Calculated properties

Compound, Symmetry, Case, experimental value, Method, Remark, Static dielectric constant
WSSe, P-3m1, -1.5% biaxial strain in the (0001) plane, -, PBE+D3(BJ), -, 13
8H-zinc monosulfide, P63mc, "-4.5% biaxial strain in the (0001) plane, other dimensions held", "unstrained ZnS (F-43m): static permittivity 8.9 (300 K, oscillator fit to infrared reflectivity)", DFT-PBEsol, -, 8
hexagonal lanthanum sesquioxide, P-3m1, -, static permittivity 30 (approximate), DFT-PBEsol, -, 26
4H-carborundum, -, -1.6% uniaxial strain along [0001], "unstrained SiC (4H, P63mc): static permittivity 10 (300 K)", DFT-PBEsol, -, 11
zinc(II) chloride, R-3m, -, -, PBE+D3(BJ), -, 9
zinc-blende cadmium monosulfide, F-43m, +0.75% biaxial strain in the (111) plane, "unstrained CdS (hexagonal, P63mc): static permittivity 9.1 (298 K)", DFT-PBE, doubtful, 10
Na3Y3Se5S, Cm, at 4 GPa, -, DFT-PBEsol, -, 13
AgI, F-43m, -3% biaxial strain in the (001) plane, "unstrained AgI (sphalerite, F-43m): static permittivity 10", DFT-PBE, doubtful, 7